{"formula": "cubic Laves phase LuIr2", "xc": "DFT (r2SCAN)", "length of lattice vector a [Å]": 7.464, "measured": "a = 7.443 Å (diffraction)"}
{"formula": "polar orthorhombic (Pca21) ZrO2", "case": "(111) film at +1% biaxial strain", "xc": "DFT (r2SCAN)", "remark": "not checked against measurements", "unit-cell dimension a [Å]": 5.312, "cell length b [Å]": 5.091, "c lattice parameter [Å]": 5.113}
{"formula": "(Ca, Si) co-doped layered hexagonal AlN with 8.33% Ca and 8.33% Si on the cation sites, layers held flat", "case": "clamped to the wurtzite phase's (0001) plane at +3% biaxial strain, one quasi-random Al40Ca4Si4N48 cell", "xc": "DFT-PBEsol", "remark": "not checked against measurements", "unit-cell dimension a [Å]": 3.243, "c lattice parameter [Å]": 4.310}
{"formula": "Mg/Hf co-doped rocksalt AlN with 4.17% Mg and 4.17% Hf on the cation sites", "case": "stress-free, one quasi-random Al44Mg2Hf2N48 cell", "xc": "DFT (LDA)", "remark": "not checked against measurements", "unit-cell dimension a [Å]": 4.052}
{"formula": "Si-doped polar orthorhombic (Pca2_1) HfO2 with Si on 3.12% of the cation sites and uncompensated vacancies on 3.12% of the O sites", "case": "stress-free, one quasi-random Hf31SiO62 cell", "xc": "DFT-PBEsol", "remark": "not checked against measurements", "unit-cell dimension a [Å]": 5.226, "cell length b [Å]": 4.997, "c lattice parameter [Å]": 5.004}
{"formula": "polar orthorhombic ZrO2 (space group 29) with cation-site La at 6.25% and compensating O vacancies on 1.56% of the O sublattice", "case": "(111) film at 0% biaxial strain, one quasi-random Zr30La2O63 cell", "xc": "DFT (LDA)", "remark": "not checked against measurements", "unit-cell dimension a [Å]": 5.235, "cell length b [Å]": 5.042, "c lattice parameter [Å]": 5.082}
{"formula": "scandium-doped wurtzite GaN, 25% of cation sites, column-ordered along the c direction", "case": "stress-free, Ga36Sc12N48 cell", "xc": "r2SCAN+rVV10", "unit-cell dimension a [Å]": 3.267, "c lattice parameter [Å]": 5.191}
{"formula": "wurtzite Al0.67Sc0.33N with B on 16.7% of the cation sites", "case": "(0001) film at -1% biaxial strain, one quasi-random Al24Sc16B8N48 cell", "xc": "r2SCAN+rVV10", "remark": "not checked against measurements", "unit-cell dimension a [Å]": 3.186, "c lattice parameter [Å]": 4.901}